Computed values

| formula | symmetry | case | method | remark | result | measured |
|---|---|---|---|---|---|---|
| cesium platinum fluoride Cs2PtF6 | Fm-3m | (110) slab, 6.3 Å thin film | PBE0@PBE | - | ionization energy 8.46 eV | - |
| HgSn3SbAs | P21/m | - | GGA-PBEsol | - | density of electronic states g(E) within roughly 0.4 eV on either side of the Fermi level 0.466 states/eV per atom | - |
| NbCrS5 | P21/m | sheet, 2 layers | rVV10 | - | energy of cleavage 0.52 J/m² | - |
| NH4At(110) slab | P-43m | 15.4 Å thin film | HSE06 hybrid DFT | - | calculated minimum vertical band gap 3.168 eV | - |
| scandium zinc rhodium oxide ScZnRhO4 | Imma | Ru-for-Rh substitution, substitution level 1/4 | r²SCAN+rVV10 | - | substitution energy 0.26 eV | - |
| Cs2Li3Br5 | C2/m | (010) surface, 4.3 Å film | PBEsol+D3(BJ) | - | electron affinity 1.88 eV | - |
| Y-Sc-Pt compound YSc2Pt9 | P4/mmm | neutral Pt vacancy defect (site 4 of 4), 24-atom supercell, referenced to the pure elements | MACE-MPA-0 (machine-learned potential) | - | formation energy E_f 1.59 eV | - |
| barium lanthanum tin oxide Ba3LaSn2O9 | P-3m1 | neutral La antisite on the Ba site (site 2 of 2), 30 atoms/cell | vdW-DF3-opt2 | - | density of electronic states g(E) within roughly 0.4 eV on either side of the Fermi level 0.606 states/eV per atom | - |
| MnFe2Ni | I4/mmm | (100) surface, 5.2 Å film | HSE06 hybrid DFT | doubtful: it includes the strain energy of another functional's geometry | E_surf 1.41 J/m² | - |
| CaSn2Bi2 | R-3m | - | DFT-LDA | doubtful: it includes the strain energy of another functional's geometry | ΔH_f -0.30 eV per atom | - |
| tin silicide SnSi13 | Imm2 | neutral Sn interstitial, Si-rich limit, 28-atom supercell | SCAN | doubtful: it includes the strain energy of another functional's geometry | formation energy E_f 3.21 eV | - |
| iron chromium sulfide FeCr2S4 | C2/m | - | SCAN+rVV10 | doubtful: it includes the strain energy of another functional's geometry | ΔH_f -0.60 eV per atom | FeCr2S4 (Fd-3m): formation enthalpy = -488.4 kJ/mol (powder, 298.15 K, solid-state galvanic cell EMF) |
| HfZrAs2S2 | C2 | Ge-for-As substitution, substitution level 1/10 | r2SCAN meta-GGA | - | density of electronic states g(E) within roughly 0.4 eV on either side of the Fermi level 0.185 states/eV per atom | - |
| indium sulfide InS | Pnnm | Y-for-In substitution, substitution level 1/16 | r²SCAN+D3(BJ)-ATM | doubtful: it relaxed to a cell whose proportions differ from the given one's by over 8% | substitution energy -2.35 eV | - |
| Ga6PSb5 | Pm | neutral Ga vacancy (site 2 of 6), 24-atom cell | DFT-LDA | - | density of electronic states g(E) within roughly 0.4 eV on either side of the Fermi level 0.326 states/eV per atom | - |
| NbSe2 | P63/mmc | Ge substituting for Se (site 2 of 2), 1 in 32 | SevenNet-0 (machine-learned potential) | doubtful: it includes the strain energy of another functional's geometry | substitution energy 1.46 eV | - |
| Zr-Ni-Sn compound ZrNi2Sn | P6_3/mmc | (10-10) slab, 11.0 Å thin film | HSEsol | doubtful: it includes the strain energy of another functional's geometry | E_surf 2.37 J/m² | - |
| Ga4B2P4SbAs | C222 | - | r2SCAN meta-GGA | - | hole effective mass m_h* harmonically averaged over directions 0.221 m_e; E_mix (ref. Ga2BP2As and Ga2BP2Sb, both I-4m2) 5.896 meV/atom | - |
| Nb-Rh compound NbRh8 | I4/mmm | (100) slab, 8.1 Å thin film | GGA-PBEsol | - | calculated energy gap 0.00 eV | - |
| beta-Si3N4 | P6_3/m | - | TASK | - | hole effective mass m_h* harmonically averaged over directions 0.963 m_e | - |
| sodium tin selenide Na4SnSe4 | P-42_1c | (101) slab, 10.8 Å thin film | DFT-LDA | - | electron affinity 3.04 eV | - |
| iron germanide FeGe2 | I4/mcm | Na-for-Ge substitution, substitution level 1/16 | HSE12s | - | density of electronic states g(E) within roughly 0.4 eV on either side of the Fermi level 0.261 states/eV per atom; degree of spin polarisation around E_F 11.05 %; net spin magnetisation per cell 19.99 Bohr magnetons; largest local spin magnetic moment μ_spin 2.961 Bohr magnetons | - |
| Ba2Sr2IrS6 | R32 | - | MACE-MPA-0 (machine-learned potential) | - | transverse elastic wave velocity in the polycrystal 1.776 km/s; Debye temperature (elastic) 196.7 K | - |
| Mn-Co compound MnCo7 | Fm-3m | neutral Co vacancy defect (next to 12 Co), Co-rich limit, 32-atom supercell | PET-OMat-S (machine-learned potential) | - | formation energy E_f 2.02 eV | - |
| calcium titanium oxide CaTi2O4 | Cmcm | Cd-for-Ti substitution, substitution level 1/12 | HSE06 hybrid DFT | doubtful: the cell isn't fully relaxed | substitution energy 4.09 eV | - |
| RhNi4 | I4/m | (101) surface, 9.0 Å film | optB88-vdW | - | magnetic moment per atom 0.69 μB/atom | - |
| TiSiO4 | P-421m | (100) surface, 8.7 Å film | HSE12 | - | electron affinity 4.76 eV | - |
| Ag-Zn-Sn compound Ag2Zn2Sn | P4/mbm | - | r2SCAN meta-GGA | - | density of electronic states g(E) within roughly 0.4 eV on either side of the Fermi level 0.292 states/eV per atom | - |
| BaAgSF(100) slab | P4/nmm | 16.8 Å thin film | HSE06 hybrid DFT | - | E_surf 0.60 J/m² | - |
| geikielite (MgTiO3) | R-3 | Pd-for-Ti substitution, substitution level 1/8 | HSE06 hybrid DFT | - | substitution energy 9.16 eV | - |
| Hf-Ir-Cu compound HfIrCu4 | F-43m | neutral H interstitial, 24-atom supercell, referenced to the pure elements | GGA-PBEsol | - | formation energy E_f -0.10 eV | - |
| Ni3Sn-type Ti3In | - | Bi-for-In substitution, substitution level 1/6 | r²SCAN+SOC | - | substitution energy 0.24 eV | - |